PBEsol run on ZrTi₂Ni₉ [R3̄m], (0001) facet, 12.5 Å thick finished: electron work function = 5.02 eV
r2SCAN run on Nb6Mo5Co [Immm], (001) surface, 13.5 Å film finished: electronic density of states near the Fermi level (within about 0.2 eV) = 0.830 states/eV per atom
HISS run on Hf4TiSSe9, sheet finished: ionization energy = 6.46 eV
r2SCAN run on HfNiSi [R-3m] finished: theoretical largest eigenvalue gap in the neighborhood of the Fermi level = 0.223 eV, theoretical HOMO-LUMO energy gap ΔE_HL = 0.223 eV
rev-vdW-DF2 run on Pt₂Cu₁₃ [P1̄], (1 0 0) facet, 10.6 Å thick finished: theoretical band gap = 0.00 eV
r2SCAN+D3(BJ) run on delafossite CuAlO₂ [R3̄m] finished: volume = 9.8 Å^3/atom [observed: volume 10.04 Å³/atom (diffraction)]
GAM run on SrIrNiZn [R3m], (112̄0) facet, 6.3 Å thick finished: electron work function = 3.59 eV
PBEsol run on Y₂ZnAl [P4/mmm], (1 1 0) facet, 10.0 Å thick finished: surface energy σ = 1.24 J/m²